First-principles data

MACE-MPA-0 (machine-learned potential) predicts that SrTiF6 (R-3m, no. 166) (under biaxial strain of -2.25% in the (0001) plane) has a volume of 13.5 Å³/atom.

PBEsol predicts that CsKNa2S2 (P4mm) has a formation energy of -1.09 eV/atom.

mBEEF gives BaNbSbO6 (Cm, no. 8) a calculated band gap of 3.45 eV.

PBEsol+D3 gives ordered ZnS0.25Te0.75 (I-42m, no. 121) a calculated band gap of 1.45 eV.

PBEsol+SOC gives MoCuAl2 (P4/mmm, no. 123) a density of states within about 0.2 eV of the Fermi level of 0.618 states/eV per atom, a largest spin moment on one atom of 0.232 μB and a largest orbital moment on one atom, in size of 0.008 μB.

HISS predicts that VPdAl2 (P4/mmm, no. 123) has an elastic constant C44 of 79.94 GPa.

HSE06 predicts that ordered MnAlSi0.5Ge0.5 (Imma, no. 74) has a net magnetic moment of 1.14 μB/atom.

rVV10 predicts that WRe2S5Te (P3m1, no. 156) (keeping the WTa2S5Te lattice) has a density of states within about 0.2 eV of the Fermi level of 0.614 states/eV per atom.

PBEsol predicts that In2GaAs2Sb (P-3m1, no. 164) (applied [0001]–[1-100] shear of +1.12%) has a density of states within about 0.2 eV of the Fermi level of 0.472 states/eV per atom, an energy relative to the unstrained cell of 0.268 meV/atom and a shear stress of 0.381 GPa.

PBEsol gives CaLiAuAl (Cmc2_1, no. 36) a phonon-limited resistivity at 300 K of 25.3 μΩ cm.

PET-MAD-S 1.6 (machine-learned potential) predicts that MgZn4Se4Te (Imm2) (remark: without LO-TO splitting) has a highest zone-center phonon frequency of 329 cm-1.

PBEsol predicts that Ba2GeO4 (Ama2, no. 40) (keeping the Sr2GeO4 lattice) (remark: without LO-TO splitting) has a highest zone-center phonon frequency of 771 cm-1.

mTASK gives SrY2O4 (Fd-3m) a hole mass (harmonic mean over directions) of 1.620 m_e.

SCAN gives Pd3S2 (R32, no. 155) a volume of 16.9 Å³/atom.

PET-OMat-S (machine-learned potential) predicts that ordered YCoSi0.25Ge0.75 (I4mm, no. 107) has a bulk modulus of 87 GPa.

PBEsol predicts that MgCdZnO3 (P-3m1) (-3% uniaxial strain along [0001]) has a volume of 10.5 Å³/atom.

PBEsol predicts that VPd3 (Pm-3m) (+1.6% biaxial strain in the (111) plane) (remark: not the ground state) has a volume of 14.4 Å³/atom. Experiment gives unstrained VPd3 (I4/mmm) a volume of 14.34 Å³/atom (diffraction).

r²SCAN gives Ag2ZnTiS2Te2 (Fmm2, no. 42) (remark: doubtful: the gap is so narrow that the bands may be crossed or inverted) a calculated band gap of 0.12 eV.

N12 gives ordered Ga1.5Al1.5NAs2 (P3m1, no. 156) a formation energy of -0.12 eV/atom.

PBEsol gives Au2CuSbSe4 (I-42m, no. 121) a volume of 24.9 Å³/atom.

HSEsol gives Ti3N4 (R-3m, no. 166) a calculated smallest direct gap of 0.484 eV.

LDA predicts that ordered In0.4Ga0.4Al0.2P (Imm2, no. 44) has a hole mass (harmonic mean over directions) of 0.385 m_e.

HSE12s gives PtMnSe4 (P2/m, no. 10) (remark: not the ground state) a net magnetic moment of 0.51 μB/atom.

PET-MAD-S 1.6 (machine-learned potential) predicts that Pb5CdSe6 (C2/m, no. 12) has a lowest optical phonon at the zone centre (negative if imaginary) of 32.79 cm⁻¹.

HSEsol+SOC predicts that Y3GaInN5 (Imm2) has a calculated smallest direct gap of 1.619 eV.

PBEsol predicts that Ti2CuAl3 (R-3m, no. 166) (under biaxial strain of +2.25% in the (11-20) plane) has a volume of 15.4 Å³/atom.

LDA gives Cd2SnPbGe2P2As2 (P1) a density of states within about 0.4 eV of the Fermi level of 0.137 states/eV per atom and an energy of mixing from CdSnGePAs and CdPbGePAs in the P1 structure of 1.399 meV/atom.

DSH gives Sr3SSe2 (Immm) a calculated band gap of 3.75 eV.

PET-MAD-S 1.6 (machine-learned potential) gives NaFeS3 (R-3, no. 148) (under biaxial strain of -1% in the (0001) plane) (remark: doubtful: it relaxed to a cell whose proportions differ from the given one's by over 8%) a lowest optical phonon at the zone centre (negative if imaginary) of 52.74 cm⁻¹.

r²SCAN gives Sr2CaMoO6 (C2/m, no. 12) a lowest optical phonon at the zone centre (negative if imaginary) of 70.62 cm⁻¹.

r²SCAN predicts that Sr6Sb2AsBr3 (C2/m, no. 12) has a density of 4.180 g/cm³, a mean distance to the nearest neighbour of 3.177 Å, a lattice constant a of 8.173 Å, a lattice constant b of 14.19 Å, a lattice constant c of 7.905 Å and a β of the conventional cell of 110.0 °.

GW (G0W0@r2SCAN) predicts that NaLiTiF6 (P312, no. 149) has a calculated smallest direct gap of 9.004 eV.